Q: What does HSEsol give for cubic SnO2 (tin dioxide) (Fd-3m, no. 227)?
A: The theoretical VBM–CBM gap is 3.38 eV.
Measurements on SnO2 (phase not stated) find a band gap of 3.5 eV (before swift heavy ion irradiation).

Q: What does PET-MAD-S 1.6 (machine-learned potential) give for rhombohedral YAlO3 (yttrium orthoaluminate) (R-3c, no. 167) (biaxial ε_∥ = +1.5%, (0001) plane)?
A: The E_strained − E_unstrained is 7.101 meV per atom and the average in-plane stress (tensile positive) is 7.285 GPa.

Task: estimate the DFT-PBEsol result for Li2I3 (R-3c) (at 4 GPa).
Answer: atomic volume 24.8 A^3/atom

Q: What does DFT-r2SCAN give for a two-dimensional crystal of ReWS4?
A: The near-Fermi-level density of states (DOS, window half-width ≈ 0.2 eV) is 0.518 states/eV per atom.

Q: What does RPBE give for trigonal Nb3Si3C4Ge2 (P3m1, no. 156) (under an applied pressure of 20 GPa)?
A: The theoretical VBM–CBM gap is 0.00 eV.

Q: What does SevenNet-0 (machine-learned potential) give for trigonal Sn2NiCu (P-3m1, no. 164)?
A: The formation energy per atom is -0.16 eV/atom.

Q: What does LAK give for tetragonal LuSi2TaO8 (I-4, no. 82)?
A: The theoretical VBM–CBM gap is 3.99 eV.

Q: What does optB88-vdW give for hexagonal Ga2Ca (P63/mmc, no. 194)?
A: The theoretical VBM–CBM gap is 0.00 eV.

Q: What does SevenNet-l3i5 (machine-learned potential) give for rhombohedral Cu3AuMg2 (R-3m, no. 166) (remark: without LO-TO splitting)?
A: The highest-frequency Γ mode without LO–TO splitting is 286 cm-1.

Q: What does DFT-PBEsol give for rhombohedral MnNi (R-3m, no. 166) (remark: doubtful)?
A: The theoretical density is 9.170 g/cm³, the nearest-neighbor distance averaged over all atoms is 2.422 angstrom, the a-axis length is 2.422 angstrom, the lattice constant c is 12.15 angstrom and the average Mn-site bond length (12 nearest neighbors) is 2.442 angstrom.

Q: What does DFT-PBE give for tetragonal Sn2Ag3Ni3 (P-4m2, no. 115)?
A: The near-Fermi-level density of states (DOS, window half-width ≈ 0.2 eV) is 0.536 states/eV per atom.

Task: estimate the DFT-PBEsol result for monoclinic ordered Mg0.5Zn0.5O (Pm, no. 6).
Answer: atomic volume 11.8 A^3/atom

Task: estimate the SevenNet-0 (machine-learned potential) result for cubic WTi (Pm-3m, no. 221) (-2.4% [111] uniaxial strain).
Answer: E_strained − E_unstrained 3.601 meV per atom and uniaxial tensile stress (negative in compression) -2.989 GPa

Task: estimate the CHGNet 0.3.0 (machine-learned potential) result for rock-salt titanium nitride (Fm-3m, no. 225) (under an applied pressure of 10 GPa).
Answer: atomic volume 9.3 A^3/atom
Experimentally, TiN (Fm-3m) at ambient pressure has a volume of 9.51 Å³/atom (diffraction).

Q: What does DFT-PBE give for Li3AgCl3Br (I4mm) (+2% uniaxial strain along [110])?
A: The theoretical smallest valence-to-conduction band gap at the same k-point is 3.257 eV.

Q: What does r²SCAN+D4 give for tetragonal Bi2O2S (bismuth oxysulfide) (I4/mmm, no. 139)?
A: The atomic volume is 17.5 A^3/atom.

Task: estimate the DFT-PBE result for orthorhombic HgCsSe (Cmcm, no. 63) (at the lattice parameters of CsAuSe).
Answer: theoretical VBM–CBM gap 0.00 eV

Task: estimate the DFT-PBE result for SrPbO3 (Pm-3m) (remark: doubtful).
Answer: near-Fermi-level density of states (DOS, window half-width ≈ 0.2 eV) 0.082 states/eV per atom

Task: estimate the DFT-PBE result for Hf3Si3N8 (Imm2).
Answer: min. optical phonon freq. at Γ (imag. as negative) -125.3 cm-1, average high-frequency dielectric constant 7.331 and static refractive index n(0) averaged over directions 2.708

Task: estimate the DFT-PBE result for anatase-type zirconia.
Answer: atomic volume 14.7 A^3/atom
As measured, ZrO2 (P21/c) has a volume of 11.88 Å³/atom (diffraction).

Task: estimate the DFT-PBE result for perovskite strontium stannate (Pnma, no. 62) (-1% [010] uniaxial strain).
Answer: distance from Sr to its farthest first-shell neighbor 2.883 angstrom and average Poisson strain 0.278 %

Q: What does DFT-PBE give for monoclinic ordered Sn0.5Ge0.5 (Cm, no. 8)?
A: The shortest bond length from Ge to its first coordination sphere is 2.688 angstrom and the distance from Ge to its farthest first-shell neighbor is 3.342 angstrom.

Task: estimate the PBE+U result for tetragonal ordered SrZr0.5Ti0.5O3 (P4/mcc, no. 124) (remark: doubtful: it includes the strain energy of another functional's geometry).
Answer: E − E(I4/m ordering) 11.15 meV per atom

Task: estimate the r²SCAN+D3(BJ) result for rhombohedral AsGaSe2Te (R3m, no. 160) (at the lattice parameters of SbGaSe2Te).
Answer: nearest-neighbor distance averaged over all atoms 2.714 angstrom and average As-site bond length (6 nearest neighbors) 2.763 angstrom